Crystal & Space group & Case & observed & Theory & Volume [Å³/atom] \\
\hline
Al5 Ga1 & Cmmm & - & - & PBEsol & 16.3 \\
eta-Mn3N2 & I4/mmm & (001) plane strained biaxially by -1.5% & - & PET-OMat-S (machine-learned potential) & 9.5 \\
BaHgSbH & P4/nmm & - & - & r2SCAN & 25.2 \\
Sr2SiO4 & P21/m & - & - & PBEsol & 14.6 \\
SrCuTeF & P4/nmm & -2.4% uniaxial strain along [100] & - & PBEsol & 19.8 \\
Mo1 Ni3 & Pm-3n & - & Mo1 Ni3 (Pmmn): volume 11.90 Å³/atom (diffraction) & r2SCAN-L & 12.0 \\
Cu1 Sn1 & P2_1/m & - & Cu1 Sn1 (P63/mmc): volume 19.33 Å³/atom (diffraction) & LDA & 17.4 \\
Mg1 Rh4 Sr1 & F-43m & - & - & PBEsol & 17.1 \\
Ruddlesden-Popper Ba2ZrO4 & - & uniaxially strained by +2% along [100] & unstrained Ba2ZrO4 (I4/mmm): volume 17.16 Å³/atom (diffraction) & PET-MAD-S 1.6 (machine-learned potential) & 17.1 \\
Cd3 Hg1 Te4 & R3m & uniaxially strained by +0.75% along [1-100] & - & HSE06 & 35.4 \\
Ge3 Si6 Sn1 & Imm2 & (100) plane strained biaxially by +3% & - & HSE06 & 23.2 \\
In5AlAs6 & P3m1 & -2.25% uniaxial strain along [1-100] & - & PBEsol & 27.0 \\
B1 SrO & - & (001) plane strained biaxially by -1.6% & unstrained SrO (Fm-3m): volume 17.19 Å³/atom (298 K, diffraction) & LDA & 15.9 \\
Cs1 Sc1 Se2 & P-3m1 & - & - & r2SCAN & 29.6 \\
Mo7Au & P4/mmm & - & - & r2SCAN & 15.9 \\
Ca1 Cd1 K2 Sb2 & P-4m2 & uniaxially strained by +2.4% along [100] & - & PBEsol & 34.0 \\